Calculated properties

Compound & Space group & System & Method & Result & measured \\
\hline
HfGeO4 & I-4m2 & - & DFT-PBE & calculated density 6.913 g/cm3; mean NN distance 1.950 angstrom; unit-cell edge length a 3.852 angstrom; c-axis length 10.20 angstrom; mean bond length between the Ge site and its 6 nearest neighbours 1.948 angstrom & - \\
MgZnO2 & R-3m & - & DFT-r2SCAN & calculated density 5.315 g/cm3; mean NN distance 2.109 angstrom & - \\
InGaAlP3 & Imm2 & - & DFT-PBE & calculated density 3.730 g/cm3; mean NN distance 2.422 angstrom; unit-cell edge length a 3.990 angstrom; lattice parameter b 3.996 angstrom; c-axis length 17.00 angstrom; smallest separation between any gallium atom and another atom 2.401 angstrom & - \\
NaCl-type silver iodide & - & - & DFT-PBEsol & calculated density 7.269 g/cm3; mean NN distance 2.993 angstrom; unit-cell edge length a 5.986 angstrom; mean bond length between the I site and its 6 nearest neighbours 2.993 angstrom & AgI (iodargyrite, P63mc): density 5.684 g/cm³ \\
W$_2$SeTe$_3$ & P3m1 & - & PBE+D3(BJ) & calculated density 9.945 g/cm3; mean NN distance 2.665 angstrom; unit-cell edge length a 3.442 angstrom; c-axis length 13.50 angstrom; mean bond length between the W site and its 6 nearest neighbours 2.679 angstrom & - \\
rock-salt silver(I) fluoride & - & +1% biaxial strain parallel to (110) & DFT-PBEsol & calculated density 7.269 g/cm3; mean NN distance 2.425 angstrom; minimum distance from F to its nearest neighbors 2.425 angstrom; largest F–ligand distance in the first coordination shell 2.464 angstrom; strain perpendicular to the (110) plane -2.201 % & unstrained AgF (Fm-3m): density 7.076 g/cm³ (293 K) \\
NiCuAl & F$\bar{4}$3m & - & DFT-PBEsol & calculated density 5.972 g/cm3; mean NN distance 2.380 angstrom; unit-cell edge length a 5.495 angstrom; mean bond length between the Ni site and its 4 nearest neighbours 2.380 angstrom & - \\
Cs$_2$Sn$_2$PtS$_4$ & Fmmm & - & DFT-r2SCAN & calculated density 4.584 g/cm3; mean NN distance 2.700 angstrom; unit-cell edge length a 5.942 angstrom; lattice parameter b 13.70 angstrom; c-axis length 14.72 angstrom; mean bond length between the Sn site and its 4 nearest neighbours 2.802 angstrom & - \\
PZT 50/50 & P4mm & - & DFT-PBEsol & calculated density 8.056 g/cm3; mean NN distance 2.061 angstrom; unit-cell edge length a 3.989 angstrom; c-axis length 8.415 angstrom; average distance from the Pb site to its first coordination shell 2.782 angstrom & - \\
LiAsNF & R3m & - & PBE+D3(BJ) & calculated density 3.926 g/cm3; mean NN distance 1.890 angstrom; unit-cell edge length a 2.990 angstrom; c-axis length 18.83 angstrom; mean bond length between the Li site and its 3 nearest neighbours 1.792 angstrom & - \\
BeMgO2 & P3m1 & - & DFT-PBE & calculated density 2.822 g/cm3; mean NN distance 1.749 angstrom; unit-cell edge length a 3.023 angstrom; c-axis length 14.57 angstrom; mean bond length between the Mg site and its 4 nearest neighbours 1.923 angstrom & - \\
Pb$_2$ZrHfO$_6$ & P4/mmm & - & DFT-PBEsol & calculated density 9.228 g/cm3; mean NN distance 2.228 angstrom; unit-cell edge length a 5.834 angstrom; c-axis length 4.125 angstrom; mean bond length between the Hf site and its 6 nearest neighbours 2.055 angstrom & - \\
cubic CaZrO3 & Pm-3m & - & DFT-PBE & calculated density 4.202 g/cm3; mean NN distance 2.240 angstrom; unit-cell edge length a 4.138 angstrom; mean bond length between the Zr site and its 6 nearest neighbours 2.069 angstrom & a = 4.02 Å (diffraction); CaZrO3 (perovskite type, Pnma): density 4.621 g/cm³ (X-ray cell volume) \\
Mg$_4$SnSe$_4$Te & R3m & - & DFT-PBE & calculated density 4.689 g/cm3; mean NN distance 2.811 angstrom; unit-cell edge length a 4.020 angstrom; c-axis length 50.05 angstrom; mean bond length between the Mg site and its 6 nearest neighbours 2.810 angstrom & - \\
Gd2TiAlO6 & P4/mmm & - & DFT-PBEsol & calculated density 7.414 g/cm3; mean NN distance 2.029 angstrom; unit-cell edge length a 5.345 angstrom; c-axis length 3.805 angstrom; mean bond length between the Gd site and its 12 nearest neighbours 2.679 angstrom & - \\
rock-salt ytterbium monoselenide & - & +1% biaxial strain parallel to (001) & DFT-PBEsol & calculated density 8.451 g/cm3; strain perpendicular to the (001) plane -0.203 % & - \\
CsKNiF$_6$ & F$\bar{4}$3m & - & DFT-PBEsol & calculated density 3.656 g/cm3; mean NN distance 2.068 angstrom; unit-cell edge length a 8.556 angstrom; mean bond length between the K site and its 12 nearest neighbours 3.045 angstrom & - \\
Sn$_2$Si$_3$ & Imm2 & - & DFT-PBE & calculated density 4.083 g/cm3; mean NN distance 2.536 angstrom; unit-cell edge length a 4.168 angstrom; lattice parameter b 4.208 angstrom; c-axis length 29.83 angstrom; mean bond length between the Sn site and its 4 nearest neighbours 2.651 angstrom & - \\
aluminum nitride & P$\bar{6}$m2 & - & rev-vdW-DF2 & calculated density 2.864 g/cm3; mean NN distance 1.819 angstrom; unit-cell edge length a 3.150 angstrom; c-axis length 5.531 angstrom; mean bond length between the Al site and its 3 nearest neighbours 1.819 angstrom & AlN (P63mc): density 3.3 g/cm³ (ceramic, AlN > 97%) \\
RuFe$_3$Sn$_4$ & R3 & - & DFT (LDA) & calculated density 9.939 g/cm3; mean NN distance 2.579 angstrom; unit-cell edge length a 7.055 angstrom; c-axis length 8.644 angstrom; mean bond length between the Sn site and its 13 nearest neighbours 2.868 angstrom & - \\
CsAu$_2$Cl$_3$ & Cmcm & - & DFT-PBE & calculated density 5.240 g/cm3; mean NN distance 2.704 angstrom; unit-cell edge length a 10.25 angstrom; lattice parameter b 13.79 angstrom; c-axis length 5.675 angstrom; average distance from the Cl site to its first coordination shell 2.814 angstrom & - \\
B2 AlRh & Pm$\bar{3}$m & - & DFT-PBEsol & calculated density 8.135 g/cm3; mean NN distance 2.582 angstrom; unit-cell edge length a 2.982 angstrom; mean bond length between the Al site and its 8 nearest neighbours 2.582 angstrom & density 8.1 g/cm³ (X-ray), a = 2.99 Å (CsCl type) \\
Mg$_2$SSe & Cm & - & DFT-PBEsol & calculated density 2.732 g/cm3; mean NN distance 2.480 angstrom; unit-cell edge length a 15.00 angstrom; lattice parameter b 4.123 angstrom; c-axis length 7.134 angstrom; ∠(a, c) of the conventional cell 118.4 deg & - \\
LiAlTi$_2$O$_6$ & Pmm2 & - & DFT-PBE & calculated density 2.809 g/cm3; mean NN distance 1.802 angstrom; unit-cell edge length a 3.217 angstrom; lattice parameter b 8.345 angstrom; c-axis length 4.969 angstrom; mean bond length between the Ti site and its 5 nearest neighbours 2.124 angstrom & - \\